First-principles data

When LiNb0.75Ta0.25O3 (alloy, R3c) is measured, the band gap is 4.1 eV (diffuse reflectance).
Task: estimate the r²SCAN result for Nb3TaLi4O12 (R3, No. 146).
Answer: calculated electronic band gap 4.00 eV

In experiments on Zn4B6O13 (I-43m), the band gap is 5.71 eV (UV cutoff edge in transmission).
Task: estimate the r2SCAN+rVV10 result for Zn4B6O13 (I-43m, No. 217).
Answer: calculated electronic band gap 4.06 eV

Q: What does r²SCAN give for BaAu3Bi3 (Pmmn)?
A: The ΔEf is -0.37 eV per atom.

Task: estimate the r²SCAN result for CaIrSn (Pnma).
Answer: bulk elastic modulus 98 GPa

Q: What does r²SCAN give for Ni5LaGe2 (Immm, No. 71)?
A: The crystallographic density Dx is 8.20 g/cc, the energy relative to the most stable decomposition products is 60 meV atom⁻¹ and the DOS at the Fermi level is 0.64 per eV per atom.

Q: What does strained cells' stresses (r2SCAN) give for Cu2ZnGeTeS3 (Cm)?
A: The longitudinal modulus CL as entered in AMSET is 117 GPa.

Q: What does r2SCAN+rVV10, for the best-conducting or the mean polarisation give for BiLaSr (I4/mmm, No. 139) (remark: above a zero of ε1 at 1.38 eV that is too damped to count)?
A: The lowest plasmon energy ħω_p (highest-conductivity or averaged polarization) is 10.72 eV.

Q: What does GGA-PBEsol give for Cd2La (P6/mmm, No. 191)?
A: The ΔEf is -0.38 eV per atom.

Task: estimate the HSE06 with spin-orbit coupling result for Sb2Te2S (R-3m).
Answer: E_inv (HSE06, negative for inverted bands) -0.27 eV, HSE06 band gap including spin–orbit coupling 0.26 eV and HSE06 topologically non-trivial gap 0.26 eV

Q: What does r2SCAN with the gap of HSE06, with independent particles give for NaCu2O2 (Pnma)?
A: The k_film(365 nm) is 0.41 and the index of refraction of the film at 365 nm is 2.65.

Q: What does Boltzmann equation in the hybrid HSE06 give for γ-Sr2GeSe4 (temperature: 300)?
A: The HSE06-BTE ⟨κl⟩ at 300 K is 0.38 W/mK, the smallest principal value of the HSE06 BTE lattice thermal conductivity tensor at 300 K is 0.33 W/mK, the max/min LTC anisotropy at 300 K (DFT-HSE06 + BTE) is 1.35, the HSE06 mean relative line width of the phonon modes at 300 K from the Peierls-Boltzmann equation is 7.39 % and the κC/(κP + κC) at 300 K (phonon BTE, HSE06) is 49.22 %.

Task: estimate the r²SCAN result for Sc3Ni2Zn9 (Immm).
Answer: crystallographic density Dx 6.53 g/cc, energy relative to the most stable decomposition products 34 meV atom⁻¹, cohesive energy 2.81 eV per atom and DOS at the Fermi level 0.64 per eV per atom

Task: estimate the HSEsol result for SnMg3Cs2P4 (Cm, No. 8).
Answer: net spin moment 0.00 μB per atom

Q: What does r²SCAN give for InRh3Y2 (R-3m, No. 166)?
A: The degree of current spin polarization (negative when minority-spin dominated) is 0.00 %, the lowest plasma frequency ωp along any direction is 3.22 eV, the maximum directional plasma frequency ωp,max is 4.72 eV, the resistivity × mean free path (ρλ) is 15.9 10⁻¹⁶ Ω m², the ρ × λ (best axis) is 11.1 10⁻¹⁶ Ω m² and the highest ρλ among the transport axes is 20.3 10⁻¹⁶ Ω m².

Task: estimate the r2SCAN+rVV10 result for the (301) surface of InLa2Ge2 (P4/mbm, No. 127).
Answer: WF 3.39 eV

Task: estimate the r2SCAN+rVV10 result for AgCuHgGeTe4 (I-4).
Answer: bulk elastic modulus 51 GPa